First-principles data

Calculations on ZnGeN2 (I-42d) (-0.5% biaxial strain in the (001) plane) with PBE0 yield a computed minimum vertical band gap of 3.719 eV. Experiment gives unstrained ZnGeN2 (Pna21) a band gap of 3.2 eV.
With GGA-PBEsol, we obtain for PbCdGeO4 (Pmc2_1, #26) (remark: without LO-TO splitting) a highest Γ-point phonon frequency of 500 cm⁻¹.
With MACE-MPA-0 (machine-learned potential), we obtain for BiRb2SbO4 (C2, #5) a shear modulus (VRH average) of 13.01 GPa, an isotropic Young's modulus in the Voigt–Reuss–Hill (VRH) scheme of 32.46 GPa, a highest Γ-point phonon frequency of the simulation cell of 565.7 cm⁻¹, a RbSbO2–RbBiO2 mixing energy (C2/c endmembers as reference) of 0.487 meV atom⁻¹, a Poisson's ratio (Voigt–Reuss–Hill average) of 0.248 and a longitudinal sound velocity vl (polycrystalline) of 2.731 km s⁻¹.
Calculations on Sr3Na3AsSb2 (P-62m, #189) (at a pressure of 3 GPa) with r2SCAN+SOC yield an atomic volume of 28.2 A^3/atom.
Calculations on GaAl3Sc4O12 (P-1, #2) with GGA-PBEsol yield a min. optical phonon freq. at Γ (imag. as negative) of 127.6 cm⁻¹, a mean clamped-ion dielectric constant of 4.560 and a mean long-wavelength refractive index of 2.135.
Calculations on LiBaSeH (P4/nmm) with DD-RSH-CAM yield a computed minimum vertical band gap of 3.595 eV.
Calculations on GeO2 (I4_1/amd, #141) with LDA yield an atomic volume of 10.5 A^3/atom. In the lab, GeO2 (P42/mnm) shows a volume of 9.23 Å³/atom (diffraction).
With TASK, we obtain for ordered W0.5Mo0.5S2 (R3m, #160) a computed Eg of 1.03 eV. Experiment gives W0.5Mo0.5S2 (R3m) a band gap of 2.2 eV (nanostructure, 1 layer, 295 K, scanning tunnelling spectroscopy).
With GGA-PBEsol, we obtain for La2Pd2SnAs (P-6m2) (on the lattice of La2Pd2GeAs) a ρλ along the c-axis of 28.85 10⁻¹⁶ Ω m².
With HSE06, we obtain for AgV (P4/nmm, #129) an atomic volume of 15.3 A^3/atom.
Calculations on MgHg2CdS4 (Cm, #8) with r²SCAN yield an atomic volume of 25.0 A^3/atom.
With GGA-PBEsol, we obtain for ordered AlAs0.25Sb0.75 (Pmm2, #25) (remark: doubtful) a mean clamped-ion dielectric constant of 11.55 and a mean long-wavelength refractive index of 3.398.